First-principles data

[GFN1-xTB (tight binding)] Ge, under 1.5 GPa: average volume per atom = 23.9 Å³ per atom; vs experiment: Ge (Fd-3m) at ambient pressure: volume 22.63 Å³/atom (298 K, diffraction)
[PET-MAD-S 1.6 (machine-learned potential)] orthorhombic ordered Mg₀.₇₅Hg₀.₂₅S₀.₂₅Te₀.₇₅ in Pmm2, -1% uniaxial strain parallel to [100]: average volume per atom = 31.3 Å³ per atom
[rev-vdW-DF2] rhombohedral GeBiSbTe₄ in R3m: average volume per atom = 31.9 Å³ per atom
[rSCAN] wurtzite AlAs in P63mc: average volume per atom = 22.9 Å³ per atom; vs experiment: AlAs (F-43m): volume 22.67 Å³/atom (diffraction)